compound & symmetry & system & method & remark & result & expt. \\
\hline
C15 CaAl$_{2}$ & Fd$\bar{3}$m & - & LDA & - & E$_{f}$ -0.38 eV atom⁻¹ & formation enthalpy -100 kJ/mol \\
zinc-blende gallium nitride & F$\bar{4}$3m & - & HSE06@PBE & - & computed minimum vertical band gap 3.024 eV & band gap 3.3 eV (zincblende, direct) \\
zinc-blende boron arsenide & - & at 12 GPa & GFN1-xTB (tight binding) & - & volume per atom 12.2 Å3/atom & BAs (F-43m) at ambient pressure: volume 13.63 Å³/atom (diffraction) \\
Pt2Si & I4/mmm & - & PBE & - & volume per atom 16.0 Å3/atom & volume 15.49 Å³/atom (diffraction) \\
ordered In$_{0.5}$Ga$_{0.5}$N & R3m & - & PBEsol & without LO-TO splitting & highest phonon wavenumber at q = 0 (without LO–TO splitting) 647 cm-1 & - \\
Au1 Ge1 Lu1 & P6$_{3}$mc & under biaxial strain of +3% in the (0001) plane & r2SCAN & - & volume per atom 20.7 Å3/atom & unstrained Au1 Ge1 Lu1 (P63mc): volume 19.68 Å³/atom (diffraction) \\
ordered Sc$_{0.5}$Al$_{0.5}$N & P3m1 & under biaxial strain of -3% in the (0001) plane & PBEsol & - & volume per atom 11.9 Å3/atom & - \\
boron nitride & F$\bar{4}$3m & +2% biaxial strain in (111), no Poisson relaxation & HSE06@PBE & - & computed energy band gap 5.76 eV & unstrained BN (cubic, F-43m): band gap 6.4 eV \\
aluminum nitride & - & under biaxial strain of -1% in the (0001) plane & HSE06 & - & computed minimum vertical band gap 5.704 eV & unstrained AlN (wurtzite, P63mc): band gap 6.2 eV (300 K, direct) \\
C1 N1 Ti1 V1 & P3m1 & - & MACE-MPA-0 (machine-learned potential) & - & C44 115.3 GPa; polycrystalline Poisson's ratio ν (Hill average) 0.275; polycrystalline longitudinal sound velocity 9.143 km/s; polycrystalline transverse sound velocity 5.095 km/s; Debye temperature from elastic constants 805.5 K & - \\
Ag1 Al3 & I4/mmm & - & PBEsol & - & calculated density 4.767 g/cc; mean NN distance 2.854 angstrom; a-axis lattice constant 4.038 angstrom; c lattice constant 8.067 angstrom; Ag-site bond length averaged over the 12 nearest neighbours 2.854 angstrom & - \\
C2 Ta1 Ti1 & P4/mmm & superlattice, 1/1 stacking & r2SCAN & - & electron-phonon resistivity at 300 K 15.3 uOhm cm & - \\
antifluorite Rb2S & Fm-3m & - & PBE+D3(BJ) & doubtful & directional harmonic mean hole mass ⟨1/m$_{h}$*⟩⁻¹ 2.727 m₀ & - \\
ordered GaP$_{0.5}$Sb$_{0.5}$ & P$\bar{4}$m2 & - & PBEsol & - & C44 47.28 GPa; polycrystalline Poisson's ratio ν (Hill average) 0.251; Vickers hardness predicted by an empirical model 5.821 GPa; polycrystalline longitudinal sound velocity 4.796 km/s; polycrystalline transverse sound velocity 2.766 km/s; Debye temperature from elastic constants 316.7 K & - \\
ordered Na$_{0.75}$Li$_{0.25}$H & Pm$\bar{3}$m & - & PBEsol & - & effective mass of electrons 0.64 m₀ & - \\
cuprite cuprous oxide & - & - & GW (G₀W₀@LDA) & - & computed minimum vertical band gap 1.384 eV & band gap 2.2 eV (cuprite) \\